Computed values

- C<sub>15</sub>H<sub>16</sub>N<sub>2</sub>O<sub>3</sub> [P-1]: r2SCAN+rVV10 volume 9.1 Å³/atom
- Sr<sub>2</sub>Rh<sub>3</sub>CuSb<sub>4</sub> [P-4m2]: r²SCAN volume 22.2 Å³/atom
- Ba<sub>2</sub>AlGeP [P2<sub>1</sub>/m]: r2SCAN+rVV10 volume 32.4 Å³/atom
- NiAs-type CrTe: r²SCAN volume 23.8 Å³/atom; vs lab value: volume = 21.31 Å³/atom (diffraction)